r²SCAN+rVV10 gives rhombohedral (H₃O)Cl (R3m) a theoretical band gap of 5.91 eV.

DFT-r2SCAN predicts that tetragonal Sc₄Ni₃Ru (P4/mmm) has a theoretical band gap of 0.00 eV.

DFT-r2SCAN predicts that orthorhombic YPSe (Pnma) has a theoretical band gap of 0.09 eV.

DFT-HSE06 predicts that NaPuS2 (R-3m) has a theoretical band gap of 1.62 eV.

DFT-HSE06 predicts that triclinic ZnB₁₂H₁₂ (P1̄) has a theoretical band gap of 5.64 eV.

DFT-r2SCAN gives Mn5Ge3 (C2/c) a theoretical band gap of 0.00 eV. Experimentally, Mn5Ge3 (P63/mcm) has a band gap of 0 eV (metallic, no gap).

DFT-HSE06 gives tetragonal Y₂Sc₂Ge₂C (I4/mmm) a theoretical band gap of 0.00 eV.

DFT-HSE06 predicts that orthorhombic copper(II) tantalate (CuTa₂O₆) (Imm2) has a theoretical band gap of 3.54 eV. When CuTa2O6 (phase not stated) is measured, the band gap is 2.4 eV (approximate).

DFT-HSE06 predicts that rhombohedral CsTlSc₂Br₈ (R3̄) has a theoretical band gap of 4.67 eV.

DFT-r2SCAN gives triclinic Na₆Zn(SO₄)₄·2H₂O (P1̄) a theoretical band gap of 5.83 eV.

r²SCAN+rVV10 gives monoclinic PtIn₂Bi₂Se₂ (C2/m) a theoretical band gap of 0.00 eV.

DFT-HSE06 predicts that monoclinic BaCr(PO₄)₂ (C2/m) has a theoretical band gap of 1.83 eV.

DFT-HSE06 predicts that CoNb2S4 (Pnnm) has a theoretical band gap of 0.21 eV.

r²SCAN+rVV10 gives monoclinic Rb₂VPoSe₂ (C2/m) a theoretical band gap of 0.73 eV.

DFT-HSE06 gives monoclinic Rb₃La₂AcSe₆ (C2/m) a theoretical band gap of 3.09 eV.

DFT-HSE06 predicts that Th2H2TeS2 (R-3m) has a theoretical band gap of 3.41 eV.